DFT results

monoclinic NaCl3 (sodium trichloride) in #7 by DFT-r2SCAN -> V/N 27.8 Å^3/atom
MnAsO4 in C2/c by r²SCAN+U -> energy gain of the FM state over the most stable alternative spin configuration 3 meV per magnetic atom
rhombohedral LaGa2Si2 in #166 by DFT-r2SCAN -> net spin moment 0.00 μ_B/atom
orthorhombic FeTe (ferrous telluride) in #38 by DFT-r2SCAN -> calculated density 7.06 g/cc, signed distance to the hull of all other phases (positive above) 192 meV per atom, density of states at the Fermi level 0.65 per eV per atom [experiment: FeTe (tetragonal, P4/nmm): density 6.8 g/cm³ (298 K)]
tetragonal CoFe2Se4 in #82 by DFT-HSE06 -> calculated minimum direct band gap 1.83 eV
monoclinic BaCoSiO4 (barium cobalt orthosilicate) in #6 by r²SCAN+U -> net spin moment 0.00 μ_B/atom
monoclinic HgBO2 in #15 by DFT-r2SCAN -> calculated density 6.59 g/cc, signed distance to the hull of all other phases (positive above) 15 meV per atom, cohesive energy of the solid 4.78 eV/atom
monoclinic Ag3AuTe2 in #4 by DFT-PBE -> calculated density 8.79 g/cc, signed distance to the hull of all other phases (positive above) 21 meV per atom, cohesive energy of the solid 2.62 eV/atom [experiment: Ag3AuTe2 (I4132): density 8.85 g/cm³]
orthorhombic TaMoTe4 in #51 by r²SCAN+rVV10 -> calculated energy gap 0.00 eV
tetragonal GdPa4N5 in #129 by DFT-r2SCAN -> shear modulus μ 102 GPa, tensile modulus 265 GPa
trigonal Be2BO2N in #156 by DFT-PBE -> calculated energy gap 4.59 eV
monoclinic Sr2VSb3O12 in #3 by a learned potential, on a structure that the potential relaxed and DFT didn't -> MLIP-relaxed volume (no DFT relaxation) 13.83 Å^3/atom, ΔE_f with both energy and relaxation from an ML potential instead of DFT -2.265 eV/atom, energy relative to competing phases from a machine-learning potential, on a geometry optimized with the potential but not with DFT 58 meV per atom
matlockite-type strontium chloride fluoride by PBE0 -> calculated minimum direct band gap 8.10 eV, calculated density 3.94 g/cc, signed distance to the hull of all other phases (positive above) -36 meV per atom
rhombohedral BiCuTeBr2 in #160 by HSEsol -> heat of formation -0.48 eV/atom
hexagonal LiBaSb in #187 by DFT-PBE -> V/N 32.2 Å^3/atom [experiment: LiBaSb (P63/mmc): volume 31.22 Å³/atom (293 K, diffraction)]
trigonal NiTcO3 in #163, transition: Néel by r²SCAN linear response, mean field -> mean-field Néel temperature T_N from linear-response theory 1240 K